Calculated properties

formula & space group & functional & volume per atom [A^3/atom] & lab value \\
\hline
KBaBiI$_{6}$ & P312 & r2SCAN+SOC & 51.4 & - \\
T′-La2CuO4 & I4/mmm & DFT (LDA) & 13.9 & La2CuO4 (Cmce): volume 13.63 Å³/atom (diffraction) \\